Simulation summary

* Hf<sub>2</sub>NbPt (Fm-3m): hybrid DFT (HSE06) (remark: doubtful: it includes the strain energy of another functional's geometry) formation energy -0.5 eV per atom
* ordered Sn<sub>0.5</sub>Si<sub>0.5</sub>O<sub>2</sub> (P2/c): rigid-ion Morse (force field) shear modulus (Hill average) 76.62 GPa, Young's modulus (Hill average) 190.4 GPa, Poisson's ratio (Hill average) 0.243, longitudinal speed of sound in a polycrystal 6.320 km/s, transverse speed of sound in a polycrystal 3.683 km/s, elastic Debye temperature 558.5 K
* ordered Sr<sub>0.5</sub>Ca<sub>0.5</sub>Ir<sub>2</sub>Ge<sub>2</sub> (Cmmm), (001)-plane biaxial strain: +1.5%: hybrid DFT (HSE06) density of states within about 0.2 eV of the Fermi level 0.212 states/eV per atom, energy relative to the unstrained cell 6.460 meV/atom, mean in-plane stress, positive in tension 3.640 GPa
* SrCuNiZn<sub>2</sub> (Cmcm): DFT-PBEsol volume 18 Å³ per atom
* HgHfN<sub>2</sub> (R-3m): SOGGA volume 15 Å³ per atom
* TiAg<sub>3</sub> (P6<sub>3</sub>/mmc), (0001)-plane biaxial strain: +2%: DFT-PBEsol (remark: without LO-TO splitting) highest zone-center phonon 209 cm⁻¹
* In<sub>2</sub>O<sub>3</sub> (P6<sub>3</sub>/mmc), pressure: 2 GPa: hybrid DFT (HSE06) (remark: without LO-TO splitting) highest zone-center phonon 630 cm⁻¹; vs lab value: In2O3 (Ia-3): highest zone-centre phonon 636 cm⁻¹ (at 10 K, by Raman spectroscopy, on a single crystal)
* Bi<sub>2</sub>S<sub>2</sub>Te (C2/m), uniaxial strain ∥ [100]: +0.75%: r²SCAN+D3(BJ) (remark: without LO-TO splitting) highest zone-center phonon 242 cm⁻¹
* MgMnC<sub>2</sub>O<sub>6</sub> (R-3), (10-10)-plane biaxial strain: -1.5%: SOGGA11 largest spin moment on one atom 4.589 μB
* WO3 (Pm-3m): MN12-L calculated band gap 1.2 eV; vs lab value: WO3 (P21/c): band gap 2.6 eV (bulk)
* ZnPt2Si2 (C2/m): MACE-MPA-0 (machine-learned potential) shear modulus (Hill average) 50.30 GPa, Young's modulus (Hill average) 135.7 GPa, Poisson's ratio (Hill average) 0.349, longitudinal speed of sound in a polycrystal 4.558 km/s, transverse speed of sound in a polycrystal 2.197 km/s, elastic Debye temperature 290.0 K
* ordered MgAl<sub>0.5</sub>In<sub>1.5</sub>Se<sub>4</sub> (R-3m): AK13 electron effective mass 0.48 electron masses
* NaLiAg<sub>2</sub>HfS<sub>4</sub> (P-42m), (001)-plane biaxial strain: +2%: DFT (r2SCAN) lattice constant a 6.168 Å, lattice constant c 6.040 Å, density 3.992 g/cm³, mean distance to the nearest neighbour 2.514 Å, shortest distance from Hf to its first shell of neighbours 2.396 Å, longest distance from Hf to its first shell of neighbours 2.396 Å
* CrN (P-6m2), fixed MoN cell: PBEsol+DMFT calculated band gap 0.0 eV
* ZnSiN<sub>2</sub> (R-3m), uniaxial strain ∥ [0001]: +0.5%: PBEsol on HSE06 bands + spin-orbit coupling electron mobility at 300 K (mean over directions) 125.7 cm²/(V s), electron mobility at 300 K (along the stress) 135.6 cm²/(V s), electron mobility at 300 K (across the stress, on average) 120.7 cm²/(V s)
* SrPbO3 (R-3): DFT (LDA) volume 16 Å³ per atom; vs lab value: SrPbO3 (Pnma): volume 14.54 Å³/atom (diffraction)